| Crystal | Space group | Method | Unit cell dimension a [Å] | Cell length b [Å] | Lattice constant c [Å] | expt. |
|---|---|---|---|---|---|---|
| HgBaSe₂ | Pmc2₁, #26 | RPBE | 4.505 | 15.474 | 7.873 | a = 4.358, b = 14.881, c = 7.59 Å (153 K, diffraction, on the paper's own axes) |